First-principles data

Crystal  Space group  System  measured  Functional  Remark  Result
orthorhombic CaCu$_2$O$_3$  #65  -  -  rev-vdW-DF2  -  density of states N(E) averaged over approximately E$_F$ ± 0.2 eV 0.332 states/eV per atom
GdCoAl5  P4/mmm  -  -  DFT (r2SCAN)  -  volume per atom 17.1 Å³ per atom
monoclinic Sn$_4$S$_2$OSe$_3$Te$_2$  #6  biaxial ε$_∥$ = +0.8%, (001) plane  -  rev-vdW-DF2  -  density of states N(E) averaged over approximately E$_F$ ± 0.4 eV 0.301 states/eV per atom; E$_{strain}$ 1.064 meV atom⁻¹; mean in-plane normal stress in the tension-positive convention 0.830 GPa
tetragonal AuCu$_3$  #139  uniaxial [001] strain of +1.5%  unstrained AuCu3 (Pm-3m): volume 13.08 Å³/atom (diffraction)  EAM (force field)  -  volume per atom 13.1 Å³ per atom
triclinic C$_{14}$H$_{18}$Br$_2$At$_2$N$_2$  #2  pressure: 1.5 GPa  -  r2SCAN0  -  calculated band-gap energy 4.08 eV
CrFePt2  C2/m  -  -  TM  doubtful: it includes the strain energy of another functional's geometry  ΔH$_f$ -0.13 eV/atom
tetragonal Pb$_4$HgO$_5$  #87  -  -  hybrid DFT (HSE06)  -  calculated direct band gap 1.705 eV; median optical transition energy 4.381 eV
triclinic Cu1 O8 W2 Y1  P-1  -  -  hybrid DFT (HSE06)  -  maximum distance from O to its first-shell neighbors 2.418 angstrom
Mn4FeAl5  P4/mmm  -  -  DFT (r2SCAN)  -  density of states N(E) averaged over approximately E$_F$ ± 0.2 eV 0.625 states/eV per atom; near-E$_F$ spin polarization -50.55 %; maximum local spin moment 2.661 μB
monoclinic Y$_3$ScGa$_2$Se$_6$  #8  biaxial ε$_∥$ = +1.6%, (100) plane  -  DFT (PBEsol)  -  volume per atom 23.6 Å³ per atom
monoclinic PdPtCu$_2$O$_4$  #10  -  -  DFT (r2SCAN)  -  volume per atom 11.1 Å³ per atom
hexagonal RbPuCO$_5$  #194  -  -  DFT (r2SCAN)  doubtful  bulk modulus 35 GPa
tetragonal C$_4$H$_8$I$_4$Sn  #114  pressure: 4.5 GPa  -  DD-RSH-CAM  -  calculated direct band gap 4.947 eV
Ag2AlGaTe4  Pc  -  -  r2SCANh  -  calculated band-gap energy 1.56 eV
trigonal VWZn  #156  biaxial ε$_∥$ = +2%, (11$\bar{2}$0) plane  -  SevenNet-0 (machine-learned potential)  -  volume per atom 14.9 Å³ per atom
monoclinic Rh$_5$Ge  #12  -  -  DFT (PBEsol)  -  volume per atom 13.6 Å³ per atom